Formula  Symmetry  System  Theory  Average volume per atom [Å³ per atom]  experiment
Re-Ru compound ReRu3  P63/mmc  (10-10) plane strained biaxially by +2.25%  DFT-PBEsol  14.0  -
CdZnSSe  P3m1  -  PBE+D3(BJ)  24.3  -
CoNiAl  P3m1  -  DFT-PBE  11.9  -
Sr2Cu3InO7  Pmmm  at 8 GPa  DFT-PBEsol  11.6  -
CuAu-I ordered InGaAs2  P-4m2  -  vdW-DF2  29.4  -
NbW3S8 (niobium tungsten sulfide)  Pmm2  -  GFN1-xTB (tight binding)  16.9  -
zincblende SiC  -  (110) plane strained biaxially by +3%  PBE+D4  10.8  unstrained SiC (F-43m): volume 10.35 Å³/atom (diffraction)
Ta6CN2  C2/m  (001) plane strained biaxially by -1.2%  PET-OMat-S (machine-learned potential)  13.5  -
Ni6PSn2  P-62m  -  DFT-PBE  13.5  -
SrAl2HfO6  R32  -  DFT-PBEsol  10.1  -
ZrNbCN  P4mm  (001) plane strained biaxially by -1.5%  PET-OMAD-S (machine-learned potential)  11.2  -
Li4CaCdSi2 (lithium calcium cadmium silicide)  R-3m  -  SevenNet-0 (machine-learned potential)  16.8  -
ZnMn2Te3  P-3m1  -  DFT-PBE  24.0  -
InGaAl2Sb4  P-4m2  -  DFT-PBE  31.6  -
In2GaPSb2  I-4m2  uniaxially strained by +2% along [001]  DFT-PBEsol  29.6  -
Sr2MgWO6  I4/m  -  DFT-PBEsol  12.3  -
L10 FePd  P4/mmm  -  MEAM (force field)  13.7  -
Hf3NbSe8 (hafnium niobium selenide)  Pm-3m  P = 4.5 GPa  DFT-r2SCAN  21.8  -
WMo4As3P2  Cm  -  DFT-PBE  15.7  -
CdZn3S2Se2  P3m1  -  DFT-PBEsol  22.2  -
K4PBr  R-3m  -  DFT-r2SCAN  40.5  -
Si2GeO6  C2  -  rigid-ion Morse (force field)  13.7  -
AgSbCl4  P3m1  -  DFT (LDA)  24.0  -
Si2CGe  Pm  -  PET-MAD-S 1.6 (machine-learned potential)  14.8  -
Li2BiSbS4  Pmma  P = 1 GPa  DFT-PBE  20.7  -
In3AlO6 (indium aluminum oxide)  R3  (0001) plane strained biaxially by -1.6%  PET-OMat-S (machine-learned potential)  11.8  -
Mg2TiSiO6  R3  (10-10) plane strained biaxially by -1.6%  rigid-ion Morse (force field)  9.7  -
Fe3NiB2  Fmm2  -2% biaxial strain in the (001) plane  DFT (LDA)  8.2  -
TaNbC2 (tantalum niobium carbide)  Ama2  -  MACE-MPA-0 (machine-learned potential)  11.7  -
CsSnClI2  P4/mmm  at 4 GPa  DFT-PBE  37.9  -
CrMn3Ge4  R3  -3.6% uniaxial strain along [0001]  PET-OMat-S (machine-learned potential)  13.6  -
HfO2  Pca21  +1.6% uniaxial strain along [100]  PET-OMat-S (machine-learned potential)  11.4  unstrained HfO2 (P21/c): volume 11.53 Å³/atom (diffraction)